Calculated properties

Q: What does HSE06 give for monoclinic CrFe2Pd8(001) surface (C2/m, #12) (11.6 Å thick film) (remark: not the ground state)?
A: The mean density of states in a window of roughly ±0.2 eV centred on EF is 0.379 states/eV per atom, the spin polarization near EF is -33.43 % and the maximum spin magnetic moment on a single atom is 3.804 Bohr magnetons.

Task: estimate the r2SCAN+SOC result for C substituting for O (site 1 of 4) in Ba2Nb5O9 (P4/mmm) (1 in 18).
Answer: mean density of states in a window of roughly ±0.4 eV centred on EF 0.252 states/eV per atom

Q: What does LDA give for the (0001) surface of Ni3Al (P63/mmc) (8.1 Å film)?
A: The surface energy γ is 2.41 J/m^2.

Q: What does HSE06 give for orthorhombic La2CoO4?
A: The mean density of states in a window of roughly ±0.4 eV centred on EF is 0.000 states/eV per atom and the maximum spin magnetic moment on a single atom is 2.647 Bohr magnetons.
In the lab, it shows an ordered moment of 2.9 μB (for Co).

Q: What does BLYP give for a (100)-oriented surface of monoclinic BaMoO4 (barium molybdate) (P21/m, #11) (13.8 Å thick film)?
A: The valence band maximum below the vacuum level is 5.55 eV.

Task: estimate the r2SCAN result for the (100) surface of Ga2AlSb3 (Cmc21) (6.5 Å film).
Answer: surface energy γ 0.51 J/m^2

Q: What does HSE12s give for orthorhombic Ni3CuAl2(100) surface (Cmmm, #65) (6.9 Å thick film) (remark: doubtful: the k-mesh, or the interpolation on it, may be too coarse)?
A: The electron work function is 4.40 eV.

Q: What does r2SCAN give for Ta substituting for Ga in zinc-blende GaP (F-43m) (1 in 16)?
A: The net spin magnetization integrated over the cell is 2 Bohr magnetons and the maximum spin magnetic moment on a single atom is 0.934 Bohr magnetons.

Task: estimate the PBEsol0 result for As_Bi (site 1 of 2) in monoclinic barium bismuthate (C2/m, #12) (doped with 25% arsenic).
Answer: calculated widest gap in the density of states around EF 2.438 eV and calculated E_LUMO − E_HOMO 2.438 eV

Task: estimate the PBEsol result for V_Si[0] (site 3 of 11) in monoclinic Ge4Si11C (Cm, #8) (32-atom supercell, referenced to the pure elements).
Answer: defect formation enthalpy ΔHf 1.86 eV

Q: What does r2SCAN give for Hg_Ga in trigonal Mg3Ru3Ga2B (P31m, #157) (1 of 6 replaced)?
A: The a is 6.887 Å, the lattice parameter c is 3.092 Å, the mean dopant-site bond length (CN = 9) is 2.716 Å and the relative change in mean atomic volume is 1.808 %.

Q: What does r2SCAN give for rhombohedral Ba2NF(10-10) surface (R-3m, #166) (8.0 Å thick film)?
A: The avg. NN distance rNN is 2.561 Å, the slab thickness between the outermost nuclei is 7.073 Å and the shortest interatomic distance is 2.460 Å.

Q: What does vdW-DF3-opt2 give for the (001) surface of Ag4SiO4 (P42/n) (4.6 Å film)?
A: The calculated Eg is 0.63 eV.

Q: What does HSEsol give for As_Se (site 1 of 2) in a sheet of ZrSe2I2 (1 of 12 replaced)?
A: The calculated widest gap in the density of states around EF is 1.046 eV, the calculated E_LUMO − E_HOMO is 1.046 eV, the net spin magnetization integrated over the cell is 1 Bohr magnetons and the maximum spin magnetic moment on a single atom is 0.195 Bohr magnetons.

Q: What does PBEsol+DMFT give for tetragonal ScNbSi(100) surface (P4/nmm, #129) (3.8 Å thick film)?
A: The calculated Eg is 0.00 eV.

Q: What does PBEsol give for copper molybdate-III(001) surface (17.4 Å thick film) (remark: not the ground state)?
A: The electron work function is 6.42 eV.

Task: estimate the PBEsol result for Se_i[0] in trigonal Sr3SeTe2 (P-3m1, #164) (24-atom supercell, referenced to the pure elements).
Answer: defect formation enthalpy ΔHf 1.18 eV

Q: What does PBEsol give for rhombohedral FeNi6 (R-3, #148)?
A: The mean density of states in a window of roughly ±0.2 eV centred on EF is 1.173 states/eV per atom, the spin polarization near EF is -70.91 %, the Hill shear modulus is 106.3 GPa, the VRH-averaged elastic modulus E is 275.7 GPa, the elastic tensor component C11 is 398.6 GPa and the elastic tensor component C12 is 157.4 GPa.

Q: What does r2SCAN give for a neutral C interstitial in LaPt4Ge12 (Im-3) (34-atom cell)?
A: The mean density of states in a window of roughly ±0.4 eV centred on EF is 0.364 states/eV per atom.

Task: estimate the PBEsol+DMFT result for orthorhombic VAl4O7 (Cmcm, #63).
Answer: maximum long-time d-shell magnetic moment in the paramagnetic phase 2.957 Bohr magnetons and max. instantaneous d moment 3.010 Bohr magnetons

Task: estimate the vdW-DF2 result for monoclinic Cd3Zn2S3Te2(010) surface (Cm, #8) (8.3 Å thick film).
Answer: valence band maximum below the vacuum level 5.95 eV

Q: What does r2SCAN+D3(BJ) give for a neutral Si-on-Cd antisite (site 1 of 2) in Cd4GeSiO8 (P2/m) (28-atom cell, from the pure elements) (remark: doubtful: it includes the strain energy of another functional's geometry)?
A: The defect formation enthalpy ΔHf is 0.71 eV.

Q: What does r2SCAN give for NaLi3Ca4Tl4Sn4 (P-43m)?
A: The E_mix (ref. NaCaTlSn and LiCaTlSn, both F-43m) is 1.205 meV per atom.

Q: What does HSE06 give for YAB (YAl3B4O12) (R32)?
A: The calculated widest gap in the density of states around EF is 7.398 eV and the calculated E_LUMO − E_HOMO is 7.398 eV.
Experimentally, it has an optical gap of 7.29 eV (vacuum-ultraviolet transmission cutoff).

Q: What does PBEsol give for V_Ta[0] (8-fold site) in tetragonal TaRu2RhAl2 (P4mm, #99) (48-atom supercell)?
A: The mean density of states in a window of roughly ±0.4 eV centred on EF is 0.674 states/eV per atom.

Task: estimate the PBEsol result for Ir_Zn in spinel zinc gallate (Fd-3m, #227) (1 of 4 replaced).
Answer: substitution energy E_sub 6.47 eV

Q: What does HSE06 give for monoclinic CaAgGe2(010) surface (P21/m, #11) (6.4 Å thick film) (remark: doubtful: it includes the strain energy of another functional's geometry)?
A: The surface energy γ is 0.69 J/m^2.

Task: estimate the LDA result for V_Ti[0] in hexagonal Ti2Si3 (P63/mmc, #194) (40-atom host supercell, Si-rich regime) (remark: doubtful: it includes the strain energy of another functional's geometry).
Answer: defect formation enthalpy ΔHf 2.29 eV

Q: What does r2SCAN give for Pb_Mg in tetragonal SrMgAu5 (I-4m2, #119) (1 of 4 replaced)?
A: The mean density of states in a window of roughly ±0.4 eV centred on EF is 0.310 states/eV per atom.

Task: estimate the PET-OMat-S+D3(BJ) (machine-learned potential) result for Pb_Ga (site 2 of 2) in monoclinic Ga3AlAs2Sb2 (C2, #5) (1 of 12 replaced).
Answer: substitution energy E_sub 1.22 eV

Task: estimate the PBEsol result for tetragonal Ti4FeNi (P4/mmm, #123).
Answer: atomic volume 13.9 Å³ per atom

Task: estimate the LDA result for rhombohedral Au2SnSb(11-20) surface (R-3m, #166) (4.1 Å thick film).
Answer: electron work function 4.33 eV